First-principles data

| Compound | Symmetry | Case | Theory | Remark | Result | lab value |
|---|---|---|---|---|---|---|
| LiCuGa | P63/mmc | - | r2SCAN, from the optical spectrum | - | plasma energy of the free electrons 7.56 eV | - |
| NbO6VZn | Cm | - | r2SCAN | - | volume 11.6 Å³ per atom | - |
| HgNa4P2 | R-3m | - | optB86b-vdW | - | net moment 0.00 μB per atom | - |
| Br2Cl2GePb | P21/m | - | r2SCAN | - | electronic permittivity 5.25 | - |
| Bi2Ga2Te5 | P-3m1 | - | r2SCAN+D4 | - | density 6.61 g/cm³; energy above competing phases 21 meV/atom | - |
| La3Ge4Br | P-4m2 | - | r2SCAN+rVV10, from the Fermi surface | - | mean plasma frequency 1.63 eV | - |
| GaRh2Ti | Fm-3m | - | r2SCAN | - | net moment 0.00 μB per atom | - |
| Li3NaO4Si | P42 | - | r2SCAN | - | energy of formation -2.50 eV per atom | - |
| B6CLi | Amm2 | - | r2SCAN | - | static permittivity 10.9 | - |
| MgF2 | I4/m | - | r2SCAN+rVV10 | without LO-TO splitting | top optical phonon 577 cm⁻¹ | MgF2 (rutile, P42/mnm): highest zone-centre phonon 511.2 cm⁻¹ (single crystal, 300 K, Raman spectroscopy) |
| B2LaNNi2 | I4/mmm | - | r2SCAN | - | calculated band gap 0.00 eV | - |
| BaZn2Sn2 | P4/nmm | - | phonons alone in r2SCAN, at 300 K | - | mean free path of electrons at 300 K in r2SCAN 11.4 nm | - |
| AgAuCl6Cs2 | I4/mmm | - | optB86b-vdW | - | energy of formation -1.29 eV per atom | - |
| As2K2S6Sn | P-3 | - | r2SCAN, averaged at 300 K | - | mean hole mass 1.93 mₑ | - |
| NaAg2SbO4 | P2/c | temperature: 300 | r2SCAN | - | lattice thermal conductivity in its best direction at 300 K by the Boltzmann equation in r2SCAN 1.79 W/(m K); lattice thermal conductivity in its worst direction at 300 K by the Boltzmann equation in r2SCAN 0.97 W/(m K); ratio of the best direction's lattice thermal conductivity to the worst's at 300 K by the Boltzmann equation in r2SCAN 1.84; mean lattice thermal conductivity with one isotope of each element at 300 K by the Boltzmann equation in r2SCAN 1.28 W/(m K); mean width of the phonons, as a share of their frequency, in r2SCAN at 300 K 4.7 %; share of the lattice thermal conductivity that is tunnelling between modes in r2SCAN at 300 K 22 % | - |
| As3Cd2I | C2/c | - | a calculation of effective masses (r2SCAN on HSE06's structure, without spin-orbit coupling) | - | mean hole mass 0.71 mₑ; density-of-states mass of the electrons 0.51 mₑ; electron mass in the lightest direction 0.21 mₑ; electron mass in the heaviest direction 0.68 mₑ; electrons' distance to the next band at their edge 1.03 eV; density-of-states mass of the holes 1.09 mₑ | - |
| BrF6In2Ta | P-3 | - | HSE06 | - | calculated band gap 2.70 eV | - |
| Cs2BiH | Cmcm | - | r2SCAN | - | energy of formation -0.39 eV per atom | - |
| tantalum trisulphide | P-1 | - | r2SCAN+rVV10 | - | energy of formation -0.89 eV per atom | - |
| ordered Cs1.5Na0.5Te | Cmcm | - | r2SCAN | - | volume 50.5 Å³ per atom | - |
| ramsdellite titanium(IV) oxide | Pnma | - | r2SCAN | - | calculated band gap 2.95 eV | TiO2 (phase not stated): band gap 3.2 eV (pure) |
| BaCd4Mg4 | I4/mmm | - | r2SCAN+rVV10 | - | width of the hyperbolic range of photon energy 0.00 eV; chroma C* 4; lightness L* 89; redness a* 1; yellowness b* 3; least plasma energy over polarisations 4.22 eV | - |
| caesium arsenate | Imm2 | - | r2SCAN | without LO-TO splitting | top optical phonon 798 cm⁻¹ | - |
| ordered RbIn0.5Al0.5F3 | Fm-3m | - | HSE06 | - | calculated least direct gap 5.27 eV | - |